BeHgZn2S4 in R3m, rhombohedral, -0.75% uniaxial strain along [1-100] by PBEsol => lowest optical phonon at the zone centre (negative if imaginary) 28.78 cm⁻¹
WAl in Pm-3m, cubic by r²SCAN+D3(BJ)-ATM => volume 14.9 Å³/atom
Ti6SeO5 in P-62m, hexagonal, -1% biaxial strain in the (10-10) plane by GFN1-xTB (tight binding) => volume 11.4 Å³/atom
SiSbH in R3m, rhombohedral by HSE06+D3(BJ) => calculated band gap 2.01 eV
Mg2CdHgS3Se in Pm by PBEsol => mean electron mass 0.16 m_e
Ba2CaPbSe4 in P2/m, monoclinic, on the lattice of Ba2CaPbTe4 by RS-DDH => calculated band gap 3.03 eV
Ni2Pt2Al in C2/m by optB88-vdW (remark: doubtful: it includes the strain energy of another functional's geometry) => energy of formation -0.46 eV/atom
WRu2Ni in P4/mmm by SOGGA => density of states within about 0.2 eV of the Fermi level 0.588 states/eV per atom, mean Fermi velocity 4.557 10⁵ m/s
CsAg2Br3 in Immm, orthorhombic, on the lattice of CsAg2Cl3 by HSE06 => lowest optical phonon at the zone centre (negative if imaginary) 19.19 cm⁻¹
TaRh2Zn in I4/mmm, tetragonal by r²SCAN+D3(BJ)+SOC => volume 14.3 Å³/atom
Sr2PbO4 in P21/m, monoclinic by HSE06 => energy of formation -1.87 eV/atom; vs measured: Sr2PbO4 (Pbam): formation enthalpy = -1565 kJ/mol, or -2.317 eV/atom (powder, 298.15 K, isoperibol solution calorimetry in 6M HCl)
AuInAg2 in P4mm, tetragonal by LDA (remark: doubtful: it includes the strain energy of another functional's geometry) => energy of formation -0.04 eV/atom